DFT results

ScMo$_{2}$O$_{6}$ (space group P2$_{1}$/c) by DFT (r2SCAN) → largest atomic moment 0.14 μB, magnetisation 0.06 T, size of the spin polarisation at Fermi level 2 %
double perovskite Ba$_{2}$NiMoO$_{6}$ by r2SCAN+U → largest atomic moment 1.72 μB, magnetisation 0.00 T, lead of parallel spins over the best other order -14 meV per magnetic atom [observed: ordered moment = 2.04 μB (for Ni, by neutron diffraction, on a powder)]